1. Zn2HfSiO6 in R3: vdW-DF cell volume per atom 11 Å3/atom
2. BiSbSe2Te in R3m: PET-OMAD-S+D3(BJ) (machine-learned potential) cell volume per atom 27 Å3/atom
3. monoclinic ordered TaW₀.₅Mo₀.₅S₄ in Cm, +1.6% (001) biaxial strain: PBE+D3(BJ) cell volume per atom 19 Å3/atom
4. chalcopyrite NaPN₂, -0.8% (001) biaxial strain: PET-OMAD-S (machine-learned potential) cell volume per atom 11 Å3/atom; vs measured: unstrained NaPN2 (I-42d): volume 10.78 Å³/atom (diffraction)